Within PBEsol, orthorhombic NbP [Pnma, no. 62] is found to have a volume of 15.8 Å³ per atom.
Within Stillinger-Weber (force field), 4H-ZnS (-1.6% biaxial strain parallel to (0001)) is found to have a volume of 19.5 Å³ per atom. As measured, unstrained ZnS (4-layer polytype, P63mc) has a volume of 19.81 Å³/atom (diffraction).
Within SevenNet-0 (machine-learned potential), trigonal Mn2MgF6 [P-3m1, no. 164] (remark: not the ground state) is found to have a volume of 11.5 Å³ per atom.
Within PBE+D3(BJ), příbramite (CuSbSe2) [Pnma] is found to have a volume of 23.0 Å³ per atom.
rhombohedral RuNi2AgAl4 [R-3m, no. 166] (+3.6% biaxial strain parallel to (0001)) was studied in PET-OMat-S (machine-learned potential), where its volume equals 14.1 Å³ per atom.
GeBiSbTe4 [R3m] was studied in rev-vdW-DF2, where its volume equals 31.9 Å³ per atom.
monoclinic NaBO2 [P21/c, no. 14] was studied in PBEsol, where its volume equals 13.1 Å³ per atom. In experiments on NaBO2 (R-3c), the volume is 11.08 Å³/atom (diffraction).
Within LDA, monoclinic PdAu4Cu3Sn4 [C2/m, no. 12] (-2.4% uniaxial deformation along [001]) is found to have a volume of 17.3 Å³ per atom.